ωB97X-D3(BJ) predicts that the reactant complex of the gas-phase reaction Al(CH3CH(CH3)O)(CH3)2 + cyclo[OSiH2OSiH2OSiH2OSiH2] → Al(OSiH2OSiH2OSiH2OSiH2CH3)(CH3CH(CH3)O)(CH3) (singlet; second reactant: a molecular model of a siloxane ring of four Si; surface modeled: silica) has a separation of the silicon and carbon atoms between which the reaction forms a bond of 3.92 Å and a Si-C MBO (bond formed on reaction) of 0.00.
transition-state theory on optB88-vdW//r2SCAN+rVV10 gives H2 adsorbed on a full inhibitor layer of bis(dimethylamino)dimethylsilane (bound by SiMe2(NMe2)2 + H* → SiC4H12N* + C2H7N; 3.1 per nm²) on amorphous Ta2O5 with 4.7 OH per nm² (1.27 nm² cell) (remark: r2SCAN+rVV10 missed its lab check on layers' densities and losses; one patch of a glass that a learned potential made; the slab has a lower form) a log10(k_des/s⁻¹) for molecular desorption at 150 °C of 11.7, a log10(k_des/s⁻¹) for molecular desorption at 250 °C of 11.7, a log10(k_des/s⁻¹) for molecular desorption at 350 °C of 11.6 and a log10(k_des/s⁻¹) for molecular desorption at 450 °C of 11.5.
DFT (r2SCAN) gives the Σ59 (553)[1-10] symmetric tilt grain boundary in rock-salt MgO (remark: from thin grains and few k-points, so it can be tenths of an eV off; the two grains' band edges are offset, which narrows the gap) an E_HO − E_VBM(bulk) of 0.70 eV and a lowest unoccupied level minus the bulk CBM of -1.15 eV.
LAK on r2SCAN geometries gives an O atom (bonded to 3 Ga; 3.26 Å from the defect) at interstitial H (charge -1; as a hydroxyl; nearest metals Ga at 2.4 Å, Ga at 2.5 Å, Ga at 2.9 Å, In at 3.1 Å and Ga at 3.3 Å) in amorphous In-Ga-Zn oxide (In:Ga:Zn = 1:4:1) (remark: such values missed their lab check; a learned potential made the glass; metals trap two of the electrons, and in HSE06 such forms are almost never as stable as charge +1) a ¹⁷O quadrupole coupling constant (C_Q) of 4.61 MHz.
PBEsol on HSE06 geometries gives C on O's site in HfZrO4 [Pc] (polar orthorhombic phase, Hf and Zr in alternate (001) planes, charge +1, spin 1/2, on the O site with 2 Hf and 2 Zr at a mean 2.19 Å, about C1 symmetry, nucleus: Hf with 6 O at 2.02 to 2.36 Å and 1 C at 2.53 Å, 2.53 Å from the atom with the most spin) (remark: this charge is never the stable one) an integrated spin magnetization in the atom's Voronoi volume of 0.040 electrons.
HSE06-D3(BJ)//r2SCAN+rVV10 predicts that the reaction RuCpEt(CO)2 → Ru(C5H5)(CO)2* + Et* (opening one of the surface's Si-Si bonds; RuCpEt(CO)2 = dicarbonyl(cyclopentadienyl)(ethyl)ruthenium) on Si(100)-(2×1) with H-Si-Si-H surface dimers (one H per dimer atom) (1.18 nm² cell) (remark: not checked against measurements) has a reaction energy to the adsorbed products, relative to the separated reactants of -1.60 eV.
r2SCAN molecular dynamics predicts that the N primary knock-on atom (PKA) in Si3N4 (trisilicon tetranitride) (β-Si3N4 structure, off the threefold axes, bonded to 3 Si, 182-atom cell at 0 K, kicked about 3° off [10-10], 74° from pointing at a bonded neighbour, on a line that passes 0.2 Å from the N atom 4.2 Å ahead) (remark: not checked against measurements) has an excess energy of the relaxed damaged cell over the undamaged cell following a recoil of 20.6 eV of 10.32 eV.
transition-state theory on optB88-vdW//r2SCAN+rVV10 gives the reaction MoOF4 → MoOF3* + F* on bare C54-TiSi2(001) slab (1.57 nm² cell, gas at 10 Pa) (remark: r2SCAN+rVV10 missed its lab check on sticking probabilities; a lower, reacted state exists; an upper limit; no saddle was found; the slab has a lower form) a log10 of the fraction of impinging molecules that react at 250 °C of 0.0.
r2SCAN+rVV10 gives the reaction O-H* + InMe3 → O-InMe2* + CH4 (first ligand exchange) on hydroxyl-terminated α-Al2O3(0001), 15.3 bridging OH per nm² (1.37 nm² cell) (remark: this method missed its lab check on barriers) an E_a (relative to the adsorbed state) of 1.01 eV, a transition state energy with respect to the isolated reactants of -0.28 eV and an activation energy of the reverse reaction starting from the adsorbed products of 1.49 eV.
r2SCAN ΔSCF predicts that a Hf atom (bonded to 5 O at 2.05 to 2.26 Å, 1 Al at 3.07 Å and 1 Ti at 3.16 Å; 2.1 Å into the amorphous HfO2 from the electrode's outer plane) in a stack of Ti3AlC(001)/a-HfO2/Ti3AlC(001) stack (remark: atoms' shifts narrowly missed their lab check; one small model of the interface; the stack's own moments are left out; a final state screened by an electron from the metal, up to 1 eV under the poorly screened one; the oxide's binding energies are probably too high) has a Hf 4f binding energy relative to gas-phase HfF4 (solid referenced to the Fermi level, gas to the vacuum level) of -9.79 eV.
PBEsol on r2SCAN+rVV10 geometries gives a free-standing (110) film of 4 cation layers cut from rutile (P42/mnm) TiO2 (2×1 cell, with 2 × (O replaced by NH) on each face per 38 Å² cell) (remark: not checked against measurements) a surface energy (mean of both faces, relative to the crystal and free NH3 and H2O at 0 K) of 1.33 J/m2 and a substitution energy relative to the clean slab, per O replaced by NH, with NH3 as reactant and H2O as by-product (negative if exothermic) of 0.967 eV.
r2SCAN+rVV10 predicts that a Fe substitutional on In (FeIn) in ordered In0.75Al0.25As [P-43m] (an ordered alloy) has a shortest Fe–As separation, defect charge 0 of 2.43 Å, a Fe dopant offset from the lattice site at q = 0 of 0.01 Å, a shortest Fe–As separation, defect charge -1 of 2.44 Å and a Fe dopant offset from the lattice site at q = -1 of 0.01 Å.
ωB97M(2)//PBE0-D3(BJ) predicts that the gas-phase reaction GaCl2(NEt2) → GaCl2(NHEt) + C2H4 (remark: not checked against measurements) has a ΔH‡_298K for a single step of 306.3 kJ/mol.
LDA on r2SCAN geometries predicts that slip by 1/3[1-100] on (0001) in Ti [P63/mmc] (under 2% compressive biaxial strain in the plane) (remark: not checked against measurements) has a γ_usf with in-plane atomic positions held fixed and relaxation along the plane normal of 372 mJ/m² and a generalised stacking fault energy at complete slip, with relaxation restricted to the normal direction of 318 mJ/m².
CCSD(T)//ωB97X-D3(BJ) predicts that the gas-phase dissociative electron attachment e⁻ + IrF2Cl2 → IrFCl2⁻ + F (remark: not checked against measurements) has a thermodynamic threshold energy at 0 K of -0.05 eV.
RPBE gives ScGe2 (scandium digermanide) [Cmcm] (remark: not checked against measurements) a squared Drude plasma frequency (ħω_p)² along a of 27.8 eV², a ħ²ω_p² (Drude, E ∥ b) of 19.1 eV² and a cc component of the squared intraband plasma frequency, (ħω_p,cc)² of 40.2 eV².
transition-state theory on r2SCAN+rVV10 predicts that the reaction Hf(NEtMe)4 → HfC12H32N4(H)* (in which the surface's O-H bond parts, with what it took from the surface in brackets; Hf(NEtMe)4 = tetrakis(ethylmethylamido)hafnium) at a full inhibitor layer of butanethiol (bound by BuSH + OH* → C4H9S* + H2O; 3.3 per nm²), less one molecule per cell, on OH-terminated amorphous HfO2 (6.7 OH nm⁻²) (1.19 nm² cell, gas at 10 Pa) (remark: not checked against measurements; from a constrained structure, not a true saddle; one patch of a glass that a learned potential made; the product can fall back, so it assumes a further step that takes 1 s; with estimated vibrations) has a log10 of net reaction events per site per second at 150 °C, disregarding competing reactions of -0.1, a log10 of net reaction events per site per second at 250 °C, disregarding competing reactions of -4.0 and a log10 of net reaction events per site per second at 350 °C, disregarding competing reactions of -6.6.
DFT (PBEsol) gives CrB-type ZrAl [Cmcm] (axes a < c < b) a cell parameter a of 3.322 Å, a unit cell dimension b of 10.852 Å and a lattice constant c of 4.261 Å. As measured, it has a = 3.359, b = 10.887, c = 4.274 Å (polycrystal, X-ray powder films, on the paper's own axes).
CCSD(T)//ωB97X-D3(BJ) predicts that gaseous RuI3 (name: ruthenium triiodide) (remark: not checked against measurements; probably a little low, as the bonds to iodine come out too short) has an E(neutral) − E(anion) with both at the neutral equilibrium geometry of 3.08 eV and an anion vertical detachment energy of 3.92 eV.
RPBE gives an O atom in an interstitial site of the asymmetric 86° (8 -9 1 5)/(4 -3 -1 -15) GB in hcp Ru (site ranked 120 of 143 from the most stable by a learned potential, 0.97 solute atoms per nm²) (remark: not checked against measurements; the solute changed the boundary's structure) a segregation energy relative to the most stable bulk Ru site (negative = bound) of -0.55 eV.
HSE06 on r2SCAN+rVV10 geometries predicts that an unsupported (100) nanosheet comprising 6 cationic layers of m-ZrO2 (P21/c) (at -1.5% biaxial strain, bare) (remark: this method missed its lab check; the k-mesh can miss a band edge) has an E_vac − E_VBM(bulk) averaged over both surfaces of 8.47 eV.
ωB97X-D3(BJ) gives gaseous ZrCl(OMe)2⁻ (singlet, anion of: chlorodimethoxozirconium) a zero-point vibrational energy (ZPVE) of 2.252 eV.
DFT-LDA gives tetragonal (P42/nmc) ZrO2 with Ti on 6.25% of the cation sites (clamped to the polar phase's (111) plane at +2% biaxial strain, in its own lowest orientation, one quasi-random Zr30Ti2O64 cell) (remark: the same calculation in r2SCAN+rVV10 missed its lab check) a film energy relative to the polar orthorhombic phase (Pca2_1) film of -1.1 meV per formula unit.
DD-PBE0 on HSE06 geometries predicts that interstitial Fe in α-quartz SiO2 [P3221] (charge +1, spin 3/2, about C2 symmetry, nucleus: Fe with 4 O at 2.11 Å, part of the defect and with the most spin) has an integrated spin magnetization in the atom's Voronoi volume of 2.928 electrons.
optB88-vdW//rev-vdW-DF2 predicts that the reaction Rh(EtCp)(cod)* → Rh(EtCp)* + cod* on Rh(111) (cod: 1,5-cyclooctadiene) (remark: the same calculation in rev-vdW-DF2 missed its lab check; DFT didn't follow the whole path) has an E_TS − E_IS, with the adsorbed reactant as initial state of 1.46 eV and a transition-state energy relative to the gas-phase reactant of -0.16 eV.
B2GP-PLYP-D3(BJ)//ωB97X-D3(BJ) predicts that gaseous MoFCl2 (name: dichlorofluoromolybdenum) (remark: not checked against measurements) has a VIE of 9.27 eV, an adiabatic ionization potential of 9.01 eV, an E(neutral) − E(anion) with both at the neutral equilibrium geometry of 1.38 eV, an EA_ad of 2.07 eV and an anion vertical detachment energy of 2.88 eV.
r2SCAN+rVV10 predicts that AlN in the NaCl (B1) structure containing 25% scandium on the metal sites (stress-free, one quasi-random Al36Sc12N48 cell) has an average QTAIM atomic charge of Al of 2.53 e, an average QTAIM atomic charge of Sc of 1.89 e and an average QTAIM atomic charge of N of -2.37 e.
LDA on PBEsol geometries gives a random distribution of Al on the W sublattice of Al5W [P6_322] (6.2 per 100 lattice sites, or 38% of the W sites) a DOS at E_F of 0.36 states/(eV atom).
DFT (r2SCAN) gives [010](101) slip in IrSi (iridium monosilicide) [Pnma] (between atomic planes 1.69 Å apart, axes b < a < c) (remark: not checked against measurements) an unstable SFE with both in-plane and out-of-plane relaxation of 1055 mJ/m² and a position of the unstable stacking fault as a fraction of the slip vector (normal and lateral relaxation) of 0.5.
r2SCAN+rVV10 gives the reaction GeH4 → GeH3* + H* (with the H going to the surface's N or O, opening one of the surface's Si-N bonds) on amorphous Si2N2O with 1.7 NH2, 3.4 OH and 3.4 NH per nm² (1.18 nm² cell) (remark: an unconfirmed saddle; one patch of a glass that a learned potential made; the slab has a lower form) a d_TS(H–N) of the bond formed in the reaction of 1.04 Å, a d_TS(Ge–Si) of the bond formed in the reaction of 3.47 Å, a Ge–H separation at the saddle point for the bond that breaks of 2.55 Å, a N–Si separation at the saddle point for the bond that breaks of 1.87 Å and a lower bound on ν_imag of the transition state of 46 cm⁻¹.
PBE0-D3(BJ)/SMD//B3LYP-D4 gives Si–Si bond rupture in aqueous medium with F⁻ as the etching species (silicon represented by the cluster SiH2(OH)–SiH(SiH3)2) (3 further explicit waters, etchant at 1 mol/L, associative path) (remark: this method missed its lab check; the change with temperature is unreliable) a log₁₀(k_TST/s⁻¹) per bond (80 °C, [etchant] = 1 M) of 5.0.
r2SCAN+rVV10 gives the etch step (*Ge)Si(OH)3 + H2O(g) → *GeH + Si(OH)4(g) (H2O breaking the last Si-Ge back bond; once the site has reacted with 2 H2O) on H-covered Si0.5Ge0.5(100) surface (2×1, 1 H on each dimer atom) (at the Si that starts bonded to O at 1.63, O at 1.64, O at 1.64 and Ge at 2.39 Å, whose 2.39 Å bond breaks, 1.22 nm² cell) (remark: one random arrangement of the alloy) a ZPE correction to the activation energy from the adsorbed state of 0.02 eV, a ZPE(TS) − ZPE(separated reactants) of 0.12 eV and a ZPE correction to the reactant adsorption energy of 0.1 eV.